r²SCAN predicts that Ni₁₃Zn₃ in Im3̄m, #229 has an average volume per atom of 10.9 Å3/atom.

r²SCAN gives Ta3NbW in I4mm an average volume per atom of 17.5 Å3/atom.

r²SCAN gives CaRu₂As₂ in I4/mmm, #139 an average volume per atom of 18.1 Å3/atom.

optB86b-vdW gives ThSbTe in P4/nmm, #129 an average volume per atom of 29.7 Å3/atom.

r²SCAN predicts that Hf₂InN in P6₃/mmc, #194 has an average volume per atom of 16.7 Å3/atom.

r²SCAN predicts that Hf3AlN in Cmcm has an average volume per atom of 16.6 Å3/atom.

r²SCAN+U predicts that CuV₂(PO₄)₃ in R3̄c, #167 has an average volume per atom of 12.0 Å3/atom.

r²SCAN gives Cs₂ReF₇ in C2/c, #15 an average volume per atom of 18.5 Å3/atom.

r²SCAN predicts that Nd3CuGa3 in C2/m has an average volume per atom of 23.8 Å3/atom.

r²SCAN+rVV10 gives La₄AgTe₃ in P2/c, #13 an average volume per atom of 33.1 Å3/atom.

HSE06+D3 gives SrPb₂O₃ in Pnma, #62 an average volume per atom of 19.6 Å3/atom.

r²SCAN gives NbFe₃Ni₁₂ in Im3̄m, #229 an average volume per atom of 11.2 Å3/atom.

rev-vdW-DF2 gives α-Sm an average volume per atom of 32.5 Å3/atom. Measurements on Sm (R-3m) find a volume of 33.12 Å³/atom (diffraction).

r²SCAN predicts that Y₂ScTe₄ in C2/m, #12 has an average volume per atom of 32.3 Å3/atom.

HSE gives AlThSbO6 in P312 an average volume per atom of 12.5 Å3/atom.

vdW-DF-cx predicts that Ca₇Sb₃O₂ in I4/mmm, #139 has an average volume per atom of 23.6 Å3/atom.